crystal & symmetry & system & method & mean atomic volume [A^3/atom] & experiment \\
\hline
FePdW2 & P-1 & - & r²SCAN & 14.8 & - \\
Fe4O5 & Cmcm & - & r2SCAN+U & 10.0 & volume = 9.94 Å³/atom (diffraction) \\
IrLaSi & P4/nmm & - & r2SCAN+rVV10 & 21.5 & IrLaSi (P213): volume = 21.47 Å³/atom (diffraction) \\
Tc4W & I4/m & - & r²SCAN & 14.7 & - \\
scandium antimonide (ScSb) & P6_3/mmc & - & r2SCAN+rVV10 & 25.7 & ScSb (Fm-3m): volume = 25.14 Å³/atom (diffraction) \\
N3TaTi & R3c & - & r²SCAN & 11.0 & - \\
As3ScW & I4/mmm & - & r2SCAN+rVV10 & 21.1 & - \\
Ag2Zn3O4 & P-42m & - & r²SCAN & 13.5 & - \\
BiMoO3 & P-1 & - & r2SCAN+rVV10 & 15.0 & - \\
AgI & F-43m & - & r²SCAN & 35.5 & volume = 34.31 Å³/atom (diffraction) \\
CoRhSr2 & R3m & - & r²SCAN & 30.8 & - \\
GaN2Ti & Amm2 & NM calculation & r²SCAN & 10.7 & - \\
Ge5Ti & Pmma & - & r²SCAN & 19.0 & - \\
Cu2GaGe & P2_1 & - & r²SCAN & 14.8 & - \\
Eu2LuS3 & P-3m1 & - & r²SCAN & 22.9 & - \\
K3Pd4Tl4 & I-43m & - & r²SCAN & 27.1 & - \\